Within PET-OMat-S (machine-learned potential), BaCuInSi2 (I-4m2) (on the lattice of BaCuAlSi2) (remark: without LO-TO splitting) is found to have a highest Γ-point phonon frequency of 417 cm-1.
Within r2SCAN meta-GGA, ScAgTe2 (P3m1) (remark: without LO-TO splitting) is found to have a highest Γ-point phonon frequency of 227 cm-1.
Within DFT-LDA, open-framework Si (Si24) (uniaxial strain ε = +0.8% along [010]) is found to have a lowest q = 0 optical phonon frequency ν_opt (minus sign if imaginary) of 54.81 cm-1.
ordered Ta₀.₂₅Nb₀.₇₅C (#221) was studied in MACE-MPA-0 (machine-learned potential), where its lowest q = 0 optical phonon frequency ν_opt (minus sign if imaginary) equals 129.3 cm-1.
AuIn₅S₄Se₄ (#111) was studied in EV93, where its electron effective mass equals 0.18 m0.
Mg2CdZnTe4 (P-4m2) was studied in PET-OMAD-S (machine-learned potential), where its lowest q = 0 optical phonon frequency ν_opt (minus sign if imaginary) equals 31.91 cm-1.
Within HSE06 hybrid DFT, CsLiAu₂F₈ (#44) is found to have a theoretical direct gap E_g,dir of 4.299 eV and an orientationally averaged effective hole mass (harmonic average) of 2.858 m0.
Within vdW-DF2, NiCu₂ (#164) is found to have a mean atomic volume of 12.5 Å^3/atom.
Within r2SCAN+SOC, Sr₂Sc₃InO₈ (#8) ((100) biaxial strain, ε = +1.5%) is found to have a strain energy of 4.793 meV per atom and an average in-plane stress (tensile positive) of 3.927 GPa.
In₃AlN₂As₂ (#5) was studied in r2SCAN meta-GGA, where its lowest q = 0 optical phonon frequency ν_opt (minus sign if imaginary) equals 76.06 cm-1.
Within PET-OMAD-S (machine-learned potential), YCuSnS₃ (#11) is found to have a formation enthalpy of -1.12 eV atom⁻¹.
Cu₅Ge (#155) was studied in PET-OMat-S (machine-learned potential), where its lowest q = 0 optical phonon frequency ν_opt (minus sign if imaginary) equals 99.95 cm-1.
Within DFT (PBEsol), HfTi₄NbN₆ (#123) is found to have a formation enthalpy of -1.77 eV atom⁻¹.
rutile-type ZrO₂ (at 6 GPa) was studied in r2SCAN meta-GGA (remark: without LO-TO splitting), where its highest Γ-point phonon frequency equals 810 cm-1. Experimentally, ZrO2 (monoclinic, P21/c) at ambient pressure has a highest zone-centre phonon of 753 cm⁻¹ (powder, Raman spectroscopy).
Within DFT (PBEsol), K2BrCl (P-6m2) is found to have an average high-frequency dielectric constant of 2.143, a static refractive index n(0) averaged over directions of 1.464 and a double refraction (n_e − n_o) of 0.041.
NbTiMoS6 (P3m1) was studied in r2SCAN+D3(BJ), where its mean atomic volume equals 18.7 Å^3/atom.
Within r2SCAN meta-GGA, AgAlSiS₄ (#82) is found to have an orientationally averaged effective hole mass (harmonic average) of 1.500 m0.
Within vdW-DF2, La₄Mg₃Ga (#166) (at 2 GPa) is found to have a DOS near E_F (about ±0.2 eV) of 1.040 states/eV per atom.
Within HSEsol, RuCu₂Ag (#216) is found to have a net spin moment of 0.53 Bohr magnetons per atom.
Zn₅CdTe₆ (#157) was studied in AM05, where its formation enthalpy equals -0.28 eV atom⁻¹.
Within HSE12s, Ti₂PdAl₃ (#166) is found to have a DOS near E_F (about ±0.2 eV) of 0.330 states/eV per atom, a spin polarization near the Fermi level of -19.34 % and a maximum local spin moment of 1.158 μB.
FrCdCl₃ (#194) was studied in r2SCAN+SOC (remark: doubtful), where its orientationally averaged effective hole mass (harmonic average) equals 1.548 m0.
SrAsH (#11) ((010)-plane biaxial strain: +1.6%, cell clamped out of plane) was studied in r2SCAN meta-GGA, where its theoretical direct gap E_g,dir equals 1.108 eV.
Within r2SCAN meta-GGA, RhB₂ (#59) is found to have a formation enthalpy of -0.11 eV atom⁻¹.